Calculated properties

Q: What does PBEsol+DMFT give for LuCoPO (space group P4/nmm, No. 129) (+1.5% biaxial strain in the (001) plane, other dimensions held)?
A: The computed bandgap is 0.00 eV.

Task: estimate the DSH result for 1T-HfS2 (space group P-3m1) (+3% uniaxial strain along [1-100]).
Answer: computed bandgap 1.92 eV
In the lab, HfS2 (P-3m1) shows a band gap of 1.96 eV (n-type).

Task: estimate the DFT-PBEsol result for MgSnN2 (space group I-42d, No. 122).
Answer: computed bandgap 1.03 eV
As measured, MgSnN2 (alloy, Fm-3m) has a band gap of 2.3 eV.

Task: estimate the rVV10 result for Hf2PtSe3Te3 (space group Cm, No. 8).
Answer: computed bandgap 0.19 eV

Q: What does DFT-HSE06 give for ordered PbSi0.5Ge1.5 (space group P3m1, No. 156)?
A: The computed bandgap is 0.00 eV.

Q: What does DD-r²SCANH+SOC give for Ba3Bi4O9 (space group R32, No. 155)?
A: The computed bandgap is 1.94 eV.

Task: estimate the HISS+SOC result for Cu3PO4 (space group P-3m1, No. 164).
Answer: computed bandgap 2.62 eV

Task: estimate the DFT-HSE06 result for LuSi (space group Cmcm, No. 63).
Answer: computed bandgap 0.00 eV
In experiments on it, the band gap is 0 eV (metallic, no gap).

Task: estimate the AM05 result for AgHg2BSe4 (space group I-4).
Answer: computed bandgap 0.00 eV

Q: What does HISS give for Cu3S2 (space group R32, No. 155)?
A: The computed bandgap is 0.00 eV.

Task: estimate the DFT-HSE06 result for Cs2AgScCl6 (space group Fm-3m, No. 225).
Answer: computed bandgap 4.93 eV

Task: estimate the WC result for B20 RuSi.
Answer: computed bandgap 0.22 eV
In the lab, it shows a band gap of 0.26 eV (electrical transport).

Task: estimate the PBEsol+SOC result for LaCo2Sb2 (space group Fmmm, No. 69).
Answer: computed bandgap 0.00 eV

Task: estimate the HSE06+D3 result for TiClI3 (space group P6_3mc, No. 186).
Answer: computed bandgap 2.89 eV

Q: What does DFT-HSE06 give for GeSn3O8 (space group C2/m) (on the lattice of HfSn3O8)?
A: The computed bandgap is 1.97 eV.

Task: estimate the r²SCAN+rVV10 result for Mo3Co (space group Pm-3n).
Answer: computed bandgap 0.00 eV